Calculated properties

Crystal, Space group, Case, Functional, Cell volume per atom [Å³ per atom], measured
rhombohedral cadmium iron silicide (Cd₂Fe₃Si), "R-3m, rhombohedral", +2.4% (0001) biaxial strain, mBEEF, 15.0, -
Pd2PtSn, P4/mmm, -3% biaxial strain in the (001) plane, PBEsol, 15.4, -
trigonal ZrSiC₂, "P3m1, trigonal", +1.2% (0001) biaxial strain, r2SCAN, 13.5, -
Li2Ga2S2TeSe, C2, -, PBEsol, 22.5, -
tetragonal cadmium silver tin sulfide (CdAg₂SnS₄), "I-4, tetragonal", -, PBEsol, 23.8, -
triclinic Mg₄Sn₃GeP₈, "P1, triclinic", -, HSE06, 24.2, -
rhombohedral ordered ScTe₀.₅S₀.₅, "R3m, rhombohedral", +2% (11-20) biaxial strain, r2SCAN, 21.7, -
tetragonal cadmium zinc tungsten arsenide (CdZn₂WAs₄), "I-42m, tetragonal", -, r²SCAN+SOC, 24.0, -
trigonal calcium magnesium vanadium iodide (CaMgVI₆), "P312, trigonal", -, MACE-MPA-0+D3(BJ) (machine-learned potential), 35.9, -
trigonal HfSeTe, "P-3m1, trigonal", -, LDA, 25.2, -
monoclinic Sb₂SSeTe, "P2₁/m, monoclinic", +1% (010) biaxial strain, rVV10, 30.3, -
TiNb5Sb2, P-4m2, -, HSEsol, 17.6, -
triclinic sodium sulfide (NaS), "P-1, triclinic", -, PBEsol, 24.0, NaS (R-3m): volume 26.23 Å³/atom (diffraction)
wurtzite BeO, P63mc, -, vdW-DF3-opt2, 6.9, volume 6.90 Å³/atom (diffraction)
tetragonal ordered Sn₀.₅Ge₀.₂₅Si₀.₂₅, "P-4m2, tetragonal", -1.5% (001) biaxial strain, PBEsol, 27.2, -
Hf3ZrO8, I-42m, -, PET-MAD-S 1.6 (machine-learned potential), 11.2, -
tetragonal Al₂PBi, "I-42d, tetragonal", -, PET-OMat-S (machine-learned potential), 26.2, -
BeCd2STe2, I-4m2, -, PBEsol, 26.7, -
monoclinic GaIn₂BP₄, "Pm, monoclinic", -, r2SCAN, 20.2, -
CdHfN2, R-3m, -, PBEsol, 14.7, -
monoclinic BSH, "P2₁/m, monoclinic", -, vdW-DF3-opt1, 12.8, -
orthorhombic sodium lithium copper sulfide (NaLiCu₂S₂), "Imm2, orthorhombic", -, r2SCAN, 16.4, -
hexagonal Pt-Zn-In compound PtZnIn₂, "P6₃/mmc, hexagonal", -, PET-OMAD-S (machine-learned potential), 19.0, -
rhombohedral calcium magnesium telluride (CaMgTe₂), "R-3m, rhombohedral", -, r2SCAN, 29.3, -
cubic Fe₃O₄, -, -1.5% axial strain in the [001] direction, HSE06, 10.8, "unstrained Fe3O4 (Fd-3m): volume 10.57 Å³/atom (293 K, diffraction)"
tetragonal Pt-Cu-Al compound Pt₂CuAl₃, "P4/mmm, tetragonal", -, LDA, 13.7, -
trigonal barium tantalum fluoride (BaTa₂F₆), "P-31m, trigonal", -, HISS+SOC, 15.0, -
orthorhombic CdZn₇Se₂Te₆, "Pmm2, orthorhombic", -1.6% (010) biaxial strain, MACE-MPA-0 (machine-learned potential), 28.5, -
tetragonal silver zinc tin sulfide (Ag₂ZnSnS₄), "I-42m, tetragonal", +1.5% (001) biaxial strain, HSE06, 23.5, -
monoclinic H₂SO₄, "C2/c, monoclinic", pressurized to 3 GPa, r²SCAN+D3(BJ), 9.3, H2SO4 (C2/c) at ambient pressure: volume 11.15 Å³/atom (diffraction)
monoclinic PbGe₃Se₂Te₂, "Cm, monoclinic", -, r2SCAN, 27.8, -
In3PAs2, Imm2, -, LDA, 26.4, -